Simulation summary

Compound & Space group & System & Method & Remark & Result & measured \\
\hline
GeTa₂C₂Sn & P3m1 & under biaxial strain of +1% in the (0001) plane, other dimensions fixed & LDA & - & mean distance to the nearest neighbour 2.166 Å; shortest distance from C to its first shell of neighbours 2.031 Å; longest distance from C to its first shell of neighbours 2.132 Å & - \\
Hg₄SSeTe₂ & P3m1 & +1.6% uniaxial deformation along [0001] & r2SCAN & - & energy relative to the unstrained cell 1.457 meV/atom; uniaxial stress, positive in tension 0.946 GPa & - \\
GaAl₅N₆ & Pm & - & PBEsol & without LO-TO splitting & highest zone-center phonon frequency 780 cm-1 & - \\
wurtzite aluminum antimonide & - & (0001)-plane biaxial strain: +1.5% & GW (G0W0@PBE) & - & computed band gap 1.44 eV & unstrained AlSb (F-43m): band gap = 1.65 eV (indirect) \\
Zn₂SnSiO₆ & R3 & - & r2SCAN & - & computed smallest direct gap 2.445 eV & - \\
PZT 50/50 & P4mm & - & PBE & - & static dielectric constant 78.7 & PbZr0.5Ti0.5O3 (tetragonal perovskite, mainly c-axis oriented, slight rhombohedral content, P4mm): static permittivity = 250 (film, along c, 300 K, LCR meter) \\
InB₂AlN₄ & P3m1 & - & PET-OMAD-S (machine-learned potential) & - & bulk modulus 217 GPa & - \\
Ga₂TeSe & P3m1 & - & r2SCAN & doubtful: it includes the strain energy of another functional's geometry & formation energy -0.54 eV/atom & - \\
K₅AgS₃ & P6̄2m & - & LDA & - & mean electron effective mass 0.28 m_e & - \\
SiGe & R-3m & +0.5% biaxial strain in the (0001) plane & PBEsol & - & lowest optical phonon at the zone centre (negative if imaginary) 73.03 cm⁻¹ & - \\
In₃AlN₄ & Pm & cell parameters taken from In₃GaN₄ & r2SCAN & - & mean distance to the nearest neighbour 2.036 Å; mean distance from the Al site to its 4 nearest neighbours 1.959 Å & - \\
lithium sulphide & P4₂/mnm & - & rev-vdW-DF2 & - & mean electron effective mass 0.48 m_e & - \\
Rb₂CrSi₃O₉ & P1 & - & PBE+U & - & largest spin moment on one atom 2.120 μB & - \\
CoCuSi2 & Pmn21 & -2.25% biaxial strain in the (100) plane, other dimensions held & PBEsol & - & computed band gap 0.00 eV & - \\
thenardite (sodium sulphate) & - & - & PBE0@PBE & - & computed smallest direct gap 7.598 eV & - \\
CsLiCoF4 & P4/mmm & at 4.5 GPa & r2SCAN & - & computed band gap 0.00 eV & - \\